{"formula": "CaSiP2", "sg": "#92", "case": "at 600 K", "xc": "DFT (r2SCAN)", "lattice heat conductivity [W/m·K]": 1.2, "κ_lat without phonon-isotope scattering [W/m·K]": 1.2, "phonon thermal conductivity κph in grains of size 100 nm [W/m·K]": 1.1, "phonon thermal diffusivity Dph [mm²/s]": 0.64, "CV [MJ/(m³ K)]": 1.88, "anharmonic phonon line width in % of frequency (heat-capacity-weighted average)": 3.4}
{"formula": "SrHfTeO6", "sg": "#163", "case": "at 300 K", "xc": "DFT (r2SCAN)", "lattice heat conductivity [W/m·K]": 5.7, "κ_lat without phonon-isotope scattering [W/m·K]": 5.7, "phonon thermal conductivity κph in grains of size 100 nm [W/m·K]": 3.8, "phonon thermal diffusivity Dph [mm²/s]": 2.7, "CV [MJ/(m³ K)]": 2.12, "anharmonic phonon line width in % of frequency (heat-capacity-weighted average)": 1.4}
{"formula": "CuCoO2 delafossite", "case": "at 300 K", "xc": "r2SCAN+U", "κL,a [W/m·K]": 120, "κph ∥ b [W/m·K]": 120, "κL,c [W/m·K]": 120}
{"formula": "ScNbO4", "sg": "C2/m", "case": "at 600 K", "xc": "DFT (r2SCAN)", "κL,a [W/m·K]": 3.9, "κph ∥ b [W/m·K]": 6.8, "κL,c [W/m·K]": 3.6}
{"formula": "LaAu2O4", "sg": "#15", "case": "at 300 K", "xc": "DFT (r2SCAN)", "κL,a [W/m·K]": 8.4, "κph ∥ b [W/m·K]": 8.3, "κL,c [W/m·K]": 8.3}
{"formula": "CrO", "sg": "Cccm", "case": "at 300 K", "xc": "r2SCAN+U", "lattice heat conductivity [W/m·K]": 50, "κ_lat without phonon-isotope scattering [W/m·K]": 51, "phonon thermal conductivity κph in grains of size 100 nm [W/m·K]": 25, "phonon thermal diffusivity Dph [mm²/s]": 18, "CV [MJ/(m³ K)]": 2.71, "anharmonic phonon line width in % of frequency (heat-capacity-weighted average)": 0.76}
{"formula": "WO3", "sg": "P21/c", "case": "at 600 K", "xc": "DFT (r2SCAN)", "κL,a [W/m·K]": 5.7, "κph ∥ b [W/m·K]": 4.4, "κL,c [W/m·K]": 3.3}
{"formula": "scheelite EuVO4", "case": "at 300 K", "xc": "DFT (r2SCAN)", "κL,a [W/m·K]": 6.8, "κph ∥ b [W/m·K]": 6.8, "κL,c [W/m·K]": 5.4}
{"formula": "Ca6Se5", "sg": "#12", "case": "at 300 K", "xc": "r2SCAN+rVV10", "κL,a [W/m·K]": 7.2, "κph ∥ b [W/m·K]": 6.8, "κL,c [W/m·K]": 7.2}
{"formula": "Nb2Ir2GaSb", "sg": "I-42d", "case": "at 600 K", "xc": "DFT (r2SCAN)", "κL,a [W/m·K]": 9.3, "κph ∥ b [W/m·K]": 9.3, "κL,c [W/m·K]": 8.5}
{"formula": "BaSe3", "sg": "P-421m", "case": "at 300 K", "xc": "r2SCAN+rVV10", "lattice heat conductivity [W/m·K]": 1.3, "κ_lat without phonon-isotope scattering [W/m·K]": 1.3, "phonon thermal conductivity κph in grains of size 100 nm [W/m·K]": 1.0, "phonon thermal diffusivity Dph [mm²/s]": 0.93, "CV [MJ/(m³ K)]": 1.42, "anharmonic phonon line width in % of frequency (heat-capacity-weighted average)": 2.8, "expt.": "thermal conductivity = 1.07 W/(m K) (polycrystal, 295 K, total thermal conductivity of a semiconductor)"}
{"formula": "Ba2NiUO6", "sg": "Fm-3m", "case": "at 600 K", "xc": "r2SCAN+U", "lattice heat conductivity [W/m·K]": 2.4, "κ_lat without phonon-isotope scattering [W/m·K]": 2.4, "phonon thermal conductivity κph in grains of size 100 nm [W/m·K]": 2.2, "phonon thermal diffusivity Dph [mm²/s]": 0.89, "CV [MJ/(m³ K)]": 2.71, "anharmonic phonon line width in % of frequency (heat-capacity-weighted average)": 5.9}
{"formula": "Cu2HgSnSe3S", "sg": "#8", "case": "at 300 K", "xc": "DFT (r2SCAN)", "lattice heat conductivity [W/m·K]": 1.6, "κ_lat without phonon-isotope scattering [W/m·K]": 1.6, "phonon thermal conductivity κph in grains of size 100 nm [W/m·K]": 0.93, "phonon thermal diffusivity Dph [mm²/s]": 0.95, "CV [MJ/(m³ K)]": 1.66, "anharmonic phonon line width in % of frequency (heat-capacity-weighted average)": 4.8}
{"formula": "Mg2GaVO6", "sg": "#146", "case": "at 600 K", "xc": "DFT (r2SCAN)", "κL,a [W/m·K]": 2.3, "κph ∥ b [W/m·K]": 2.3, "κL,c [W/m·K]": 2.3}
{"formula": "MgZnSi2P4", "sg": "#82", "case": "at 600 K", "xc": "DFT (r2SCAN)", "lattice heat conductivity [W/m·K]": 8.8, "κ_lat without phonon-isotope scattering [W/m·K]": 8.9, "phonon thermal conductivity κph in grains of size 100 nm [W/m·K]": 4.3, "phonon thermal diffusivity Dph [mm²/s]": 4.4, "CV [MJ/(m³ K)]": 1.98, "anharmonic phonon line width in % of frequency (heat-capacity-weighted average)": 1.6}
{"formula": "YRhF6", "sg": "#148", "case": "at 600 K", "xc": "DFT (r2SCAN)", "κL,a [W/m·K]": 1.3, "κph ∥ b [W/m·K]": 1.3, "κL,c [W/m·K]": 2.0}
{"formula": "MnB2O4", "sg": "#15", "case": "at 600 K", "xc": "r2SCAN+U", "lattice heat conductivity [W/m·K]": 5.9, "κ_lat without phonon-isotope scattering [W/m·K]": 6.0, "phonon thermal conductivity κph in grains of size 100 nm [W/m·K]": 5.1, "phonon thermal diffusivity Dph [mm²/s]": 1.5, "CV [MJ/(m³ K)]": 4.04, "anharmonic phonon line width in % of frequency (heat-capacity-weighted average)": 2.9}
{"formula": "MgZn2O3", "sg": "#9", "case": "at 300 K", "xc": "DFT (r2SCAN)", "κL,a [W/m·K]": 28, "κph ∥ b [W/m·K]": 23, "κL,c [W/m·K]": 29}
{"formula": "Bi2W2O9", "sg": "#60", "case": "at 600 K", "xc": "DFT (r2SCAN)", "lattice heat conductivity [W/m·K]": 1.5, "κ_lat without phonon-isotope scattering [W/m·K]": 1.5, "phonon thermal conductivity κph in grains of size 100 nm [W/m·K]": 1.5, "phonon thermal diffusivity Dph [mm²/s]": 0.53, "CV [MJ/(m³ K)]": 2.81, "anharmonic phonon line width in % of frequency (heat-capacity-weighted average)": 7.5}
{"formula": "Y(CN2)F", "sg": "P21/m", "case": "at 300 K", "xc": "DFT (r2SCAN)", "κL,a [W/m·K]": 6.6, "κph ∥ b [W/m·K]": 7.4, "κL,c [W/m·K]": 5.5}
{"formula": "CsNdS2", "sg": "P63/mmc", "case": "at 600 K", "xc": "r2SCAN+rVV10", "κL,a [W/m·K]": 1.9, "κph ∥ b [W/m·K]": 1.9, "κL,c [W/m·K]": 1.1}
{"formula": "Ca7CuPt2O12", "sg": "#5", "case": "at 300 K", "xc": "DFT (r2SCAN)", "κL,a [W/m·K]": 3.2, "κph ∥ b [W/m·K]": 2.3, "κL,c [W/m·K]": 3.2}
{"formula": "MgMnGa4Se8", "sg": "#81", "case": "at 600 K", "xc": "r2SCAN+rVV10", "lattice heat conductivity [W/m·K]": 2.8, "κ_lat without phonon-isotope scattering [W/m·K]": 2.8, "phonon thermal conductivity κph in grains of size 100 nm [W/m·K]": 1.9, "phonon thermal diffusivity Dph [mm²/s]": 1.7, "CV [MJ/(m³ K)]": 1.64, "anharmonic phonon line width in % of frequency (heat-capacity-weighted average)": 2.1}
{"formula": "Sr3N2", "sg": "#148", "case": "at 300 K", "xc": "DFT (r2SCAN)", "κL,a [W/m·K]": 3.7, "κph ∥ b [W/m·K]": 3.7, "κL,c [W/m·K]": 2.2}